Compound; Symmetry; Case; Method; Remark; Bulk modulus [GPa]; measured
tetragonal HfNbO₆Sr₂; P4/mmm; -; MACE-MPA-0 (machine-learned potential); -; 162; -
cubic GdLaPd₄; F4̄3m; -; PET-OMat-S (machine-learned potential); -; 112; -
monoclinic BeCuN; P2₁/c; -; PET-MAD-S 1.6 (machine-learned potential); -; 145; -
Fe; Fm-3m; -; MEAM (force field); -; 172; Fe (body-centered cubic, Im-3m): bulk modulus = 164.4 GPa (300 K, energy-dispersive X-ray diffraction)
AlN; Fm-3m; -; CHGNet 0.3.0 (machine-learned potential); -; 216; bulk modulus = 221 GPa (rocksalt)
cubic Ac; Fm3̄m; -; optB86b-vdW; -; 26; -
MgHg2Zn3Se6; P31m; -; PET-OMat-S+D3(BJ) (machine-learned potential); -; 54; -
trigonal Se; P3221; -; DFT (LDA); -; 39; bulk modulus = 7.9 GPa (hexagonal, piston displacement)
cubic GaMn₃P; Pm3̄m; -; SevenNet-l3i5 (machine-learned potential); not the ground state; 39; -
cubic Mn; Fm3̄m; -; SevenNet-0 (machine-learned potential); -; 253; Mn (I-43m): bulk modulus = 131 GPa (powder, X-ray diffraction in a diamond anvil cell to 42 GPa)
trigonal Co₃FeNi₂; P3m1; -; EAM (force field); -; 164; -
tetragonal Mg₂SSe; P4̄m2; -; SevenNet-0 (machine-learned potential); -; 49; -
Cd3Hg3S5Se; P3m1; -; MACE-MPA-0 (machine-learned potential); -; 48; -
trigonal SSeZr; P3m1; -; DFT (LDA); -; 39; -
tetragonal CrN₂Zr; P4/mmm; -; PET-OMat-S (machine-learned potential); -; 202; -
ZrN; Fm-3m; on the lattice of TiN; MACE-MPA-0 (machine-learned potential); -; 677; unstrained ZrN (cubic rocksalt, Fm-3m): bulk modulus = 249 GPa